Calculated properties

According to rigid-ion Morse (force field), Zn<sub>6</sub>MgO<sub>7</sub> (space group Cm) (+1% biaxial strain in the (001) plane) has a cell volume per atom of 12 Å³ per atom. According to DFT (PBE), GaScYN<sub>3</sub> (space group P3m1) (+0.75% biaxial strain in the (0001) plane) has a cell volume per atom of 12 Å³ per atom. At the DFT (PBEsol) level, calcite-type vanadium(III) borate (-1.2% biaxial strain in the (0001) plane) shows a magnetic moment of 0.4 μB per atom. In the lab, unstrained VBO3 (R-3c) shows a saturation moment per atom of 0.362 μB (single crystal, static magnetisation). At the DFT-LDA level, 1T-titanium(IV) selenide (space group P-3m1) (at 4 GPa) shows a cell volume per atom of 19 Å³ per atom. When TiSe2 (P-3m1) at ambient pressure is measured, the volume is 21.60 Å³/atom (diffraction).